Simulation summary

rhombohedral lanthanum iron oxide
functional: r2SCAN+U
formation enthalpy: -2.84 eV/atom
experimental value: LaFeO3 (Pnma): formation enthalpy = -1374 kJ/mol (298 K)

TlAg₂Y (Fm-3m, #225)
functional: r²SCAN
formation enthalpy: -0.26 eV/atom

MgCa₃Si₂ (Pmc2₁, #26)
functional: r2SCAN+rVV10
formation enthalpy: -0.52 eV/atom

Na5AgSb2S6 (Pm)
functional: r²SCAN
formation enthalpy: -0.88 eV/atom

NaAuI₄O₁₂ (C2, #5)
functional: r²SCAN
formation enthalpy: -0.42 eV/atom

ZnCa₂SiI (R3m, #160)
functional: r2SCAN+rVV10
formation enthalpy: -0.92 eV/atom

ThBe₂B₂O₇ (Pmn2₁, #31)
functional: GGA-PBEsol
formation enthalpy: -2.94 eV/atom

ilmenite magnesium titanium trioxide, non-spin-polarized
functional: r2SCAN+rVV10
formation enthalpy: -3.29 eV/atom
experimental value: MgTiO3 (R-3): formation enthalpy = -1572.6 kJ/mol (298.15 K, solution calorimetry)